Relaxed structures from a DFT study of K on In's site in ZnInGaO4 (R3m)

They can include metastable forms and reference structures, such as a clean host or a free molecule. Learned potentials proposed many of the starting structures, and made any amorphous part.

A periodic cell (Ga9In8KO36Zn9, net moment 2 μB), relaxed in HSE06 with forces of up to 0.11 eV/Å left:
63
Lattice="-4.966 -8.6013 0 4.966 -8.6013 0 -1.6553 -4.7785 8.5883" pbc="T T T"
Zn 1.643 -14.362 0.171
Zn 3.326 -11.442 0.171
O -1.683 -12.439 0.55
O 1.634 -12.408 0.478
O -1.633 -6.694 0.544
O 1.635 -6.675 0.536
O 0.018 -3.831 0.543
O -0.021 -15.324 0.591
O -3.31 -9.556 0.552
O 0.004 -9.521 0.55
O 3.329 -9.52 0.594
O 1.673 -14.313 2.428
O -0.005 -11.461 2.443
O 3.305 -11.489 2.428
O -1.673 -14.345 2.467
Ga -1.655 -12.441 2.498
Ga 1.633 -12.405 2.49
O -3.311 -11.492 2.498
Ga -3.292 -9.564 2.529
Ga 0.022 -9.544 2.5
O -1.63 -8.585 2.493
O 1.659 -8.575 2.47
Ga -1.64 -6.688 2.509
Ga 1.643 -6.679 2.505
O -0.009 -5.724 2.501
Ga 0.008 -3.831 2.506
O 0.021 -17.21 2.592
Ga -0.013 -15.298 2.568
Ga 3.313 -9.536 2.571
O -3.345 -15.266 4.443
O 0.019 -15.096 4.442
O -1.602 -12.456 4.443
O 1.623 -12.396 4.419
O -3.126 -9.657 4.427
O 3.156 -9.663 4.446
O 0.062 -9.587 4.445
O -4.986 -12.4 4.454
O -1.687 -6.681 4.453
In -3.239 -11.5 5.411
In -1.585 -8.645 5.414
In -1.661 -14.343 5.544
In 1.64 -14.262 5.457
In 3.249 -11.48 5.458
In 1.669 -8.586 5.541
In -0.003 -5.727 5.527
In -0.002 -11.468 5.565
K 0.02 -17.204 5.743
O 0.018 -13.369 6.612
O -3.351 -13.313 6.567
O -1.658 -10.508 6.574
O 1.654 -10.53 6.611
O -0.074 -7.638 6.564
O -1.675 -4.767 6.562
O -1.953 -16.07 6.686
O -4.956 -10.852 6.772
O -3.012 -7.479 6.769
Zn -3.306 -13.378 8.548
Zn -1.655 -10.511 8.537
Zn 0.005 -7.643 8.542
Zn -1.721 -16.205 8.578
Zn 0.009 -13.361 8.581
Zn 1.647 -10.526 8.583
Zn -1.649 -4.78 8.554

A periodic cell (Ga9In8KO36Zn9, net moment 2 μB), relaxed in DD-RSH-CAM with forces of up to 0.12 eV/Å left:
63
Lattice="-4.966 -8.6013 0 4.966 -8.6013 0 -1.6553 -4.7785 8.5883" pbc="T T T"
Zn 3.3 -5.746 0
Zn 1.644 -14.36 0.209
Zn 3.328 -11.442 0.208
O 1.632 -12.406 0.496
O 1.634 -6.675 0.546
O -0.023 -15.325 0.603
O -1.683 -12.436 0.557
O -3.312 -9.555 0.561
O 0.002 -9.522 0.559
O 3.33 -9.519 0.606
O -1.631 -6.696 0.56
O 0.019 -3.832 0.558
O 1.675 -14.312 2.428
O -0.007 -11.461 2.442
O 3.305 -11.491 2.431
O -1.677 -14.342 2.463
Ga -1.655 -12.44 2.498
Ga 1.63 -12.402 2.492
O -3.31 -11.492 2.499
Ga -3.29 -9.565 2.531
Ga 0.022 -9.545 2.502
O -1.629 -8.586 2.496
O 1.655 -8.573 2.465
Ga -1.638 -6.69 2.514
Ga 1.642 -6.679 2.508
O -0.009 -5.724 2.506
Ga 0.011 -3.832 2.512
O 0.021 -17.21 2.596
Ga -0.018 -15.295 2.568
Ga 3.309 -9.535 2.572
O -3.345 -15.266 4.44
O 0.017 -15.075 4.431
O -1.601 -12.456 4.439
O 1.621 -12.395 4.414
O -3.109 -9.668 4.425
O 3.138 -9.672 4.436
O 0.063 -9.587 4.443
O -4.984 -12.397 4.455
O -1.689 -6.683 4.454
In 1.637 -14.253 5.443
In -3.229 -11.509 5.405
In 3.241 -11.482 5.443
In -1.574 -8.65 5.406
In -1.662 -14.343 5.541
In 1.671 -8.586 5.539
In 0 -5.727 5.521
In -0.003 -11.469 5.558
K 0.017 -17.203 5.69
O -0.068 -7.64 6.55
O -1.676 -4.765 6.546
O 0.021 -13.365 6.603
O -3.346 -13.316 6.556
O -1.654 -10.51 6.567
O 1.652 -10.534 6.601
O -1.943 -16.075 6.675
O -4.962 -10.852 6.767
O -3.017 -7.475 6.762
Zn -1.655 -10.511 8.544
Zn 0.002 -7.645 8.544
Zn -1.722 -16.204 8.578
Zn -3.305 -13.376 8.552
Zn 0.008 -13.36 8.587
Zn -1.651 -4.779 8.556

A periodic cell (Ga9In8KO36Zn9, charge -1, net moment 1 μB), relaxed in DD-RSH-CAM with forces of up to 0.21 eV/Å left:
63
Lattice="-4.966 -8.6013 0 4.966 -8.6013 0 -1.6553 -4.7785 8.5883" pbc="T T T"
Zn -3.324 -5.789 0.013
Zn 3.299 -5.743 0.01
Zn 3.32 -11.458 0.199
O 1.63 -12.427 0.505
O -0.028 -15.321 0.609
O -1.684 -12.438 0.578
O -3.318 -9.56 0.57
O 0.001 -9.544 0.561
O 3.329 -9.53 0.607
O -1.635 -6.712 0.556
O 1.639 -6.689 0.551
O 0.014 -3.847 0.561
O 1.681 -14.322 2.445
O 3.312 -11.496 2.412
O -1.689 -14.338 2.477
Ga -1.673 -12.435 2.538
Ga 1.641 -12.423 2.5
O -3.325 -11.493 2.475
O -0.008 -11.478 2.464
Ga -3.296 -9.575 2.549
Ga 0.015 -9.558 2.501
O -1.633 -8.598 2.49
O 1.649 -8.586 2.451
Ga -1.647 -6.699 2.495
Ga 1.639 -6.692 2.511
O -0.012 -5.747 2.487
Ga 0.008 -3.85 2.526
O 0.018 -17.207 2.594
Ga -0.011 -15.283 2.555
Ga 3.307 -9.545 2.579
O -3.347 -15.297 4.436
O 0.008 -15.046 4.42
O -4.991 -12.455 4.438
O 1.659 -12.377 4.432
O -3.103 -9.683 4.426
O 3.119 -9.68 4.427
O 0.052 -9.59 4.435
O -1.687 -6.705 4.446
O -1.65 -12.427 4.474
In 1.646 -14.244 5.426
In -1.579 -8.663 5.408
In -1.673 -14.34 5.536
In -3.323 -11.483 5.543
In 0.003 -11.469 5.547
In 1.66 -8.606 5.543
In -0.004 -5.742 5.523
In 3.313 -11.462 5.556
K 0.018 -17.197 5.691
O -3.327 -13.389 6.568
O 0.016 -13.368 6.601
O -1.638 -10.51 6.587
O 1.635 -10.527 6.623
O -0.07 -7.653 6.559
O -1.691 -4.829 6.565
O -1.952 -16.083 6.676
O -4.973 -10.856 6.696
O -3.016 -7.474 6.762
Zn -3.314 -13.391 8.545
Zn -1.713 -16.232 8.579
Zn 0.009 -13.376 8.587
Zn -1.656 -10.522 8.555
Zn -0.003 -7.654 8.558
Zn -1.653 -4.777 8.56
